formula & space group & functional & remark & result & measured \\
\hline
tetragonal Li$_{6}$MoN$_{4}$ & P4$_{2}$/nmc, tetragonal & r2SCAN meta-GGA & - & electronic part of the relative permittivity (ε$_{el}$) 4.71; ε$_{ion}$ 5.10; optical refractive index 2.17; linear birefringence 0.180; reflectivity below the band gap 0.136; optical polarizability 14.2 Å³ per formula unit & - \\
triclinic Mg$_{3}$O$_{20}$Ti$_{9}$ & P1, triclinic & HSE06 hybrid DFT & - & electronic part of the relative permittivity (ε$_{el}$) 4.98; optical refractive index 2.23; linear birefringence 0.186; reflectivity below the band gap 0.145; optical polarizability 50.1 Å³ per formula unit & - \\
orthorhombic Bi$_{3}$F$_{5}$O$_{2}$ & Pnma, orthorhombic & r2SCAN meta-GGA & has imaginary modes & electronic part of the relative permittivity (ε$_{el}$) 3.96; optical refractive index 1.99; linear birefringence 0.066; reflectivity below the band gap 0.110; optical polarizability 17.4 Å³ per formula unit; highest polar LO phonon frequency 541 cm-1 & - \\
pyrochlore terbium titanate & - & HSE06 hybrid DFT & - & electronic part of the relative permittivity (ε$_{el}$) 4.91; optical refractive index 2.22; linear birefringence 0.000; reflectivity below the band gap 0.143; optical polarizability 17.5 Å³ per formula unit & - \\
tetragonal GeInMoO$_{6}$ & P4$_{2}$nm, tetragonal & HSE06 hybrid DFT & - & electronic part of the relative permittivity (ε$_{el}$) 5.12; optical refractive index 2.26; linear birefringence 0.113; reflectivity below the band gap 0.150; optical polarizability 13.7 Å³ per formula unit & - \\
rhombohedral tricalcium tellurate & R$\bar{3}$, rhombohedral & HSE06 hybrid DFT & - & electronic part of the relative permittivity (ε$_{el}$) 3.08; optical refractive index 1.75; linear birefringence 0.022; reflectivity below the band gap 0.075; optical polarizability 13.7 Å³ per formula unit & - \\
orthorhombic AlLi$_{3}$O$_{5}$Si & Pna2$_{1}$, orthorhombic & r2SCAN meta-GGA & - & electronic part of the relative permittivity (ε$_{el}$) 2.60; ε$_{ion}$ 3.33; optical refractive index 1.61; linear birefringence 0.019; reflectivity below the band gap 0.055; optical polarizability 8.17 Å³ per formula unit & - \\
ZnInON & Pmc21 & r2SCAN meta-GGA & - & electronic part of the relative permittivity (ε$_{el}$) 6.95; ε$_{ion}$ 6.23; optical refractive index 2.64; linear birefringence 0.133; reflectivity below the band gap 0.202; optical polarizability 8.77 Å³ per formula unit & - \\
monoclinic C$_{6}$CoK$_{2}$N$_{6}$Na & P2$_{1}$/c, monoclinic & HSE06 hybrid DFT & - & electronic part of the relative permittivity (ε$_{el}$) 2.39; optical refractive index 1.55; linear birefringence 0.015; reflectivity below the band gap 0.046; optical polarizability 20.4 Å³ per formula unit & - \\
Sr2LuBiO6 & P21/c & HSE06 hybrid DFT & - & electronic part of the relative permittivity (ε$_{el}$) 4.02; optical refractive index 2.00; linear birefringence 0.009; reflectivity below the band gap 0.112; optical polarizability 17.4 Å³ per formula unit & - \\
33R-carborundum & - & r2SCAN meta-GGA & - & electronic part of the relative permittivity (ε$_{el}$) 6.61; ε$_{ion}$ 3.32; optical refractive index 2.57; linear birefringence 0.041; reflectivity below the band gap 0.194; optical polarizability 3.21 Å³ per formula unit & SiC (hexagonal, P63mc): refractive index 2.68 (single crystal, at 495.9 nm, 298 K); SiC (moissanite, P63mc): size of the birefringence 0.043 (synthetic); SiC (phase not stated): electronic permittivity 6.7 (approximate) \\
BiGaV2O8 & P-3m1 & r2SCAN meta-GGA & has imaginary modes & electronic part of the relative permittivity (ε$_{el}$) 4.36; optical refractive index 2.09; linear birefringence 0.202; reflectivity below the band gap 0.124; optical polarizability 20.9 Å³ per formula unit; highest polar LO phonon frequency 990 cm-1 & - \\
orthorhombic Cu$_{3}$S$_{2}$Se$_{2}$V & Cmm2, orthorhombic & r2SCAN meta-GGA & - & electronic part of the relative permittivity (ε$_{el}$) 7.31; ε$_{ion}$ 0.38; optical refractive index 2.70; linear birefringence 0.039; reflectivity below the band gap 0.212; optical polarizability 26.6 Å³ per formula unit & - \\
rhombohedral MgO$_{2}$V & R$\bar{3}$m, rhombohedral & HSE06 hybrid DFT & - & electronic part of the relative permittivity (ε$_{el}$) 4.11; optical refractive index 2.03; linear birefringence 0.162; reflectivity below the band gap 0.115; optical polarizability 4.69 Å³ per formula unit & - \\
orthorhombic plumbous oxide & Pmn2$_{1}$, orthorhombic & r2SCAN and r2SCAN+rVV10 & - & electronic part of the relative permittivity (ε$_{el}$) 6.63; ε$_{ion}$ 27.2; optical refractive index 2.57; linear birefringence 0.235; reflectivity below the band gap 0.194; optical polarizability 5.85 Å³ per formula unit & PbO (litharge, P4/nmm): refractive index 2.61 (average index, visible); PbO (massicot, Pbcm): size of the birefringence 0.2 (at 671 nm, greatest minus least index, Li light) \\
orthorhombic CuScSe$_{3}$Sr & Cmcm, orthorhombic & r2SCAN meta-GGA & - & electronic part of the relative permittivity (ε$_{el}$) 7.75; ε$_{ion}$ 11.2; optical refractive index 2.78; linear birefringence 0.313; reflectivity below the band gap 0.222; optical polarizability 22.5 Å³ per formula unit & - \\
Sr2CoGe2O7 & P-421m & HSE06 hybrid DFT & - & electronic part of the relative permittivity (ε$_{el}$) 2.98; optical refractive index 1.73; linear birefringence 0.013; reflectivity below the band gap 0.071; optical polarizability 16.9 Å³ per formula unit & - \\
K3VO2(SO4)2 & P21 & r2SCAN meta-GGA & - & electronic part of the relative permittivity (ε$_{el}$) 2.34; ε$_{ion}$ 3.31; optical refractive index 1.53; linear birefringence 0.039; reflectivity below the band gap 0.044; optical polarizability 19.0 Å³ per formula unit & - \\
Zn2SiF8 & C2/m & r2SCAN meta-GGA & - & electronic part of the relative permittivity (ε$_{el}$) 2.25; ε$_{ion}$ 6.35; optical refractive index 1.50; linear birefringence 0.015; reflectivity below the band gap 0.040; optical polarizability 8.30 Å³ per formula unit & - \\
orthorhombic ClFOPb$_{2}$ & Cmme, orthorhombic & r2SCAN meta-GGA & - & electronic part of the relative permittivity (ε$_{el}$) 4.41; ε$_{ion}$ 19.6; optical refractive index 2.10; linear birefringence 0.084; reflectivity below the band gap 0.126; optical polarizability 13.4 Å³ per formula unit & - \\
half-Heusler PtSnTi & - & r2SCAN meta-GGA & - & electronic part of the relative permittivity (ε$_{el}$) 18.2; ε$_{ion}$ 5.71; optical refractive index 4.27; linear birefringence 0.000; reflectivity below the band gap 0.385; optical polarizability 12.0 Å³ per formula unit & - \\
orthorhombic AlBa$_{2}$InO$_{5}$ & Imma, orthorhombic & HSE06 hybrid DFT & - & electronic part of the relative permittivity (ε$_{el}$) 3.60; optical refractive index 1.90; linear birefringence 0.056; reflectivity below the band gap 0.096; optical polarizability 15.3 Å³ per formula unit & - \\
tetragonal Ca$_{2}$SSb$_{2}$Sr$_{2}$ & I4/mmm, tetragonal & HSE06 hybrid DFT & - & electronic part of the relative permittivity (ε$_{el}$) 7.74; optical refractive index 2.78; linear birefringence 0.107; reflectivity below the band gap 0.222; optical polarizability 37.7 Å³ per formula unit & - \\
trigonal B$_{2}$Ga$_{2}$K$_{2}$O$_{7}$ & P321, trigonal & HSE06 hybrid DFT & - & electronic part of the relative permittivity (ε$_{el}$) 2.45; optical refractive index 1.57; linear birefringence 0.072; reflectivity below the band gap 0.049; optical polarizability 14.4 Å³ per formula unit & - \\
SnIr2S5 & P2/m & HSE06 hybrid DFT & - & electronic part of the relative permittivity (ε$_{el}$) 9.09; optical refractive index 3.02; linear birefringence 0.427; reflectivity below the band gap 0.252; optical polarizability 27.0 Å³ per formula unit & - \\
monoclinic lanthanum sulphate & C2/c, monoclinic & r2SCAN meta-GGA & - & electronic part of the relative permittivity (ε$_{el}$) 2.74; ε$_{ion}$ 5.89; optical refractive index 1.66; linear birefringence 0.051; reflectivity below the band gap 0.061; optical polarizability 22.1 Å³ per formula unit & - \\
orthorhombic Cl$_{5}$Cs$_{2}$Dy & Pnma, orthorhombic & HSE06 hybrid DFT & - & electronic part of the relative permittivity (ε$_{el}$) 2.69; optical refractive index 1.64; linear birefringence 0.014; reflectivity below the band gap 0.059; optical polarizability 22.5 Å³ per formula unit & - \\
CaMn(SeO4)2 & I-4m2 & r2SCAN+U and HSE06 & - & electronic part of the relative permittivity (ε$_{el}$) 2.98; ε$_{ion}$ 7.31; optical refractive index 1.73; linear birefringence 0.097; reflectivity below the band gap 0.071; optical polarizability 14.8 Å³ per formula unit & - \\
Na3Co(CO3)2Cl & Fd-3 & r2SCAN+U and HSE06 & - & electronic part of the relative permittivity (ε$_{el}$) 2.45; ε$_{ion}$ 3.36; optical refractive index 1.56; linear birefringence 0.000; reflectivity below the band gap 0.048; optical polarizability 13.3 Å³ per formula unit & - \\
Mg4Se3S & Pm-3m & HSE06 hybrid DFT & - & electronic part of the relative permittivity (ε$_{el}$) 5.64; optical refractive index 2.38; linear birefringence 0.000; reflectivity below the band gap 0.166; optical polarizability 23.0 Å³ per formula unit & - \\
rhombohedral PZT 60/40 & R3m, rhombohedral & r2SCAN meta-GGA & has imaginary modes & electronic part of the relative permittivity (ε$_{el}$) 5.93; optical refractive index 2.44; linear birefringence 0.100; reflectivity below the band gap 0.175; optical polarizability 51.3 Å³ per formula unit; highest polar LO phonon frequency 820 cm-1 & PbZr0.6Ti0.4O3 (alloy, R3m): refractive index 2.45 (film, at 800 nm, ellipsometry) \\
orthorhombic CuDyS$_{2}$ & Pnma, orthorhombic & r2SCAN meta-GGA & - & electronic part of the relative permittivity (ε$_{el}$) 7.21; ε$_{ion}$ 7.55; optical refractive index 2.69; linear birefringence 0.180; reflectivity below the band gap 0.209; optical polarizability 13.3 Å³ per formula unit & - \\